C29H23OP (Cc): calculated and measured properties

Volume: calculated: rVV10 10.02 Å³/atom | expt.: 10.57 Å³/atom (273 K, diffraction)